Simulation summary

trigonal Cu1 In1 Se2 [P3m1, trigonal], (11-20) facet, 4.1 Å slab by GGA-PBE -> calculated band gap 1.0 eV; vs experiment: bulk Cu1 In1 Se2 (I-42d): band gap 1.0 eV
rhombohedral C1 Zr1 [R3m, rhombohedral] by GGA-PBE -> calculated band gap 0.0 eV
trigonal Ca1 Ga1 Ge1 H1 [P3m1, trigonal], (11-20) facet, 8.3 Å slab by GGA-PBE -> calculated band gap 0.6 eV
Al2Ga2P2AsSb [Cm], (010) surface, 6.0 Å film by HSE06@PBE (remark: doubtful: the step to a band edge, which was taken from another method's bands, may not hold here) -> calculated band gap 0.7 eV
trigonal Ga1 In1 P2 [P3m1, trigonal], (11-20) facet, 6.0 Å slab by r²SCAN -> calculated band gap 1.3 eV; vs experiment: Ga1 In1 P2 (phase not stated): band gap 1.83 eV (p-type)
cubic La1 O6 P1 Pb2 [Fm-3m, cubic] by revPBE -> calculated band gap 2.1 eV
monoclinic Ag1 Au1 K4 Sb2 [C2/m, monoclinic] by SCAN -> calculated band gap 1.3 eV
tetragonal GeO<sub>2</sub>, (100) facet, 11.1 Å slab by LAK -> calculated band gap 3.1 eV; vs experiment: bulk GeO2 (rutile, P42/mnm): band gap 4.68 eV (10 K, optical absorption)
hexagonal Ge1 Ni2 [P6<sub>3</sub>/mmc, hexagonal], (11-20) facet, 4.0 Å slab by GGA-PBEsol -> calculated band gap 0.0 eV
Cd1 Cl4 Zn1, atomically thin sheet by LDA -> calculated band gap 3.8 eV
rhombohedral BaTiO<sub>3</sub> by LAK -> calculated band gap 3.1 eV; vs experiment: BaTiO3 (tetragonal perovskite): band gap 3.2 eV (approximate value)
monoclinic Al1 As1 [C2/m, monoclinic] by HSE -> calculated band gap 0.7 eV; vs experiment: Al1 As1 (F-43m): band gap 2.17 eV (indirect, approximate)
tetragonal Al1 V1 [P4/mmm, tetragonal], (110) facet, 7.6 Å slab by GGA-PBE -> calculated band gap 0.0 eV
rhombohedral In1 S1 Sb1 Te2 [R3m, rhombohedral], atomically thin sheet, layer count 1 by HSE06@PBE -> calculated band gap 0.9 eV
arsenopyrite-type RuSbTe [P21/c], (001) surface, 12.1 Å film by HSE -> calculated band gap 0.0 eV; vs experiment: bulk RuSbTe (P21/c): band gap 0.5 eV (thermal gap, from data above 500 K, resistivity vs temperature)
triclinic Al1 Ga2 In2 N6 Sc1 [P1, triclinic] by B3LYP -> calculated band gap 3.6 eV
trigonal Ga1 S3 Sc1 [P3m1, trigonal] by HSE -> calculated band gap 2.3 eV
orthorhombic Ge2 Pd1 Ru1 [Pmn2<sub>1</sub>, orthorhombic], (010) facet, 5.8 Å slab by GGA-PBE -> calculated band gap 0.0 eV
monoclinic Hf1 Na2 O4 Zn1 [C2/m, monoclinic] by r²SCAN -> calculated band gap 3.6 eV
4H-SnS<sub>2</sub>, atomically thin sheet, 3L by LDA -> calculated band gap 1.2 eV; vs experiment: bulk SnS2 (4-layer polytype, P63mc): band gap 2.22 eV (optical absorption)
LiBGeO4 [I-4], (100) surface, 4.5 Å film by HSE -> calculated band gap 3.9 eV
alpha-cristobalite SiO<sub>2</sub> by HSE06@PBE -> calculated band gap 7.3 eV; vs experiment: SiO2 (phase not stated): band gap 9.0 eV (300 K)
monoclinic Al1 Ga1 Mg2 O8 Sc2 [Pm, monoclinic] by HSE -> calculated band gap 5.4 eV
antiperovskite Sr3PbO [Pm-3m] by GGA-PBEsol -> calculated band gap 0.0 eV